{"formula": "Zn4S3Te", "sg": "Cm", "xc": "Stillinger-Weber (force field)", "remark": "without LO-TO splitting", "highest Γ-point phonon frequency [1/cm]": 442}
{"formula": "AgMn3O4", "sg": "#167", "xc": "PBE+U", "formation energy from the elements [eV per atom]": -1.43}
{"formula": "CoFePdPt", "sg": "#47", "xc": "PBEsol", "formation energy from the elements [eV per atom]": -0.09}
{"formula": "ordered Ga0.5Al0.5Sb", "sg": "#160", "case": "-3% (0001) biaxial strain", "xc": "HSE06@PBE", "calculated min. direct gap [eV]": 1.411}
{"formula": "InAlPAs", "sg": "P3m1", "case": "+0.5% biaxial strain in the (0001) plane", "xc": "PBEsol", "strain energy Es [meV atom⁻¹]": 0.542, "mean in-plane stress σ∥ (positive = tensile) [GPa]": 0.737}
{"formula": "orthorhombic RuTe2", "xc": "PBE0@PBE", "calculated bandgap energy [eV]": 1.64, "experimental value": "RuTe2 (Pa-3): band gap = 0.39 eV (single crystal, optical absorption)"}
{"formula": "Co4NbSi4Zr", "sg": "#12", "xc": "PBE", "DOS within ~0.2 eV of EF [states/eV per atom]": 0.488}
{"formula": "HfO6SnSr2", "sg": "#225", "case": "under an applied pressure of 6 GPa", "xc": "r²SCAN", "me* [mₑ]": 0.37}